1. LuCuSe2 (space group P2/m): hybrid DFT (HSE06) calculated E_gap 1.6 eV
2. Li7SbTe2 (space group I4/mmm): hybrid DFT (HSE06) calculated E_gap 1.7 eV
3. potassium metagallate (KGaO2) (space group I-42d): r2SCAN+U calculated E_gap 3.8 eV
4. ThNF (space group P4/nmm): hybrid DFT (HSE06) calculated E_gap 4.0 eV; vs measured: ThNF (R-3m): band gap = 3.0 eV (approximate experimental value)
5. GeO6Th2 (space group Ccce): DD-r2SCANH with spin-orbit coupling calculated E_gap 7.1 eV
6. PbPtCl6 (space group R-3m): DD-r2SCANH with spin-orbit coupling calculated E_gap 3.1 eV
7. CsLiS3Ti (space group Cmcm): hybrid DFT (HSE06) calculated E_gap 2.1 eV
8. K4NiO4 (space group I-4): hybrid DFT (HSE06) calculated E_gap 2.8 eV
9. MnNi4Pt (space group Amm2): DFT (r2SCAN) calculated E_gap 0.0 eV
10. Cl16Cs8Cu7 (space group Immm): DFT (r2SCAN) calculated E_gap 0.7 eV
11. sodium cuprate(III) (NaCuO2) (space group C2/m): DD-r2SCANH with spin-orbit coupling calculated E_gap 3.0 eV
12. lithium pyrosilicate (Li6Si2O7) (space group P-42_1m): hybrid DFT (HSE06) calculated E_gap 6.7 eV
13. BrClZr (space group R3m): r2SCAN+rVV10 calculated E_gap 0.9 eV
14. As2K2Pt (space group Cmcm): hybrid DFT (HSE06) calculated E_gap 1.0 eV
15. LiAgI2 (space group I41/amd): hybrid DFT (HSE06) calculated E_gap 2.5 eV
16. CrCsS2 (space group P-1): hybrid DFT (HSE06) calculated E_gap 1.5 eV
17. sodium trichloromercurate (NaHgCl3) (space group Pnma): hybrid DFT (HSE06) calculated E_gap 4.0 eV
18. I4LiMnRb (space group I-4): r2SCAN+U calculated E_gap 4.2 eV
19. Mg(OH)2 (space group Cmc21): r2SCAN+rVV10 calculated E_gap 5.3 eV
20. CuNa5O2Se (space group P4/mmm): hybrid DFT (HSE06) calculated E_gap 2.9 eV
21. F8K3Ni2 (space group Pmma): hybrid DFT (HSE06) calculated E_gap 2.6 eV
22. Cu3Li (space group P4/mmm): DFT (PBEsol) calculated E_gap 0.0 eV
23. B3FO4 (space group Cmc2_1): r2SCAN+rVV10 calculated E_gap 7.4 eV
24. Ba2FeSbO6 (space group P4/mmm): hybrid DFT (HSE06) calculated E_gap 3.5 eV